| compound | space group | experimental value | method | remark | result |
|---|---|---|---|---|---|
| VMg₂F₆ | P4₂/mnm | - | r2SCAN+U | the magnetic order is undecided | magnetic moment 0.33 μB per atom |
| SnP2S6 | R3 | - | rev-vdW-DF2 | - | density 3.05 g/cm³; energy above competing phases -14 meV/atom |
| Li₃BN₂ | C2/c | - | r2SCAN | - | magnetic moment 0.00 μB per atom |
| U₂CN | I4₁/amd | - | r2SCAN+rVV10 | - | largest atomic moment 1.17 μB; magnetisation 0.55 T; size of the spin polarisation at Fermi level 37 %; lead of parallel spins over the best other order 12 meV per magnetic atom |
| Yb₂PI | R3̄m | - | r2SCAN | - | volume 27.6 Å³ per atom |
| CuNi₅Te₂ | I4/mmm | - | PBE | - | volume 16.7 Å³ per atom |
| RhCr₂S₄ | Fd3̄m | - | r2SCAN | - | volume 17.6 Å³ per atom |
| antiperovskite Sc3InC | Pm-3m | - | r2SCAN+rVV10 | - | density 4.67 g/cm³; energy above competing phases -178 meV/atom; cohesive energy 5.43 eV/atom; states at Fermi level 0.07 per eV per atom |
| Mo₅K₃O₁₅ | P4/mbm | - | r2SCAN+U | - | density 4.74 g/cm³; energy above competing phases 45 meV/atom; states at Fermi level 0.11 per eV per atom |
| BaCaMn4As4 | P4/mmm | - | r2SCAN | - | formation energy -0.91 eV per atom |
| L12 Ni₃Mn | Pm3̄m | volume 11.60 Å³/atom (diffraction) | r2SCAN | - | volume 11.2 Å³ per atom |
| ZnHgTe₂ | P4̄m2 | - | HSE06 | - | calculated band gap 0.90 eV |